First-principles data

NaAg$_{2}$EuTe$_{4}$ (I4mm, #107); r2SCAN+rVV10; density: 6.89 g/cm³; energy above competing phases: -6 meV/atom; cohesive energy: 3.25 eV/atom; states at Fermi level: 0.53 per eV per atom
Pb$_{5}$Fe$_{2}$O$_{7}$Cl$_{2}$ (I4/mmm, #139); r2SCAN+U+rVV10; formation energy: -1.43 eV per atom
alpha-NiS (P6$_{3}$/mmc, #194), NM calculation; r²SCAN; volume: 13.2 Å³ per atom; vs expt.: NiS (P63/mmc): volume 13.71 Å³/atom (300 K, diffraction)
Ni$_{2}$TeSe (P-6m2, #187); r²SCAN; largest atomic moment: 0.91 μB; magnetisation: 0.00 T; size of the spin polarisation at Fermi level: 0.0 %; lead of parallel spins over the best other order: -58 meV per magnetic atom
Na$_{2}$CuP (Cmcm, #63); r²SCAN; density: 3.01 g/cm³; energy above competing phases: -41 meV/atom; cohesive energy: 2.83 eV/atom
Tl2SnS3 (C2/m), start: HSE06; GW (G0W0 from HSE06); calculated band gap: 2.16 eV; vs expt.: band gap 1.44 eV (indirect)
Ba$_{2}$Pd$_{15}$Ag$_{2}$ (R-3m, #166); r²SCAN; shear modulus: 42 GPa; Young's modulus: 113 GPa
Cu2Be7Te8 (Imm2); r²SCAN; volume: 22.4 Å³ per atom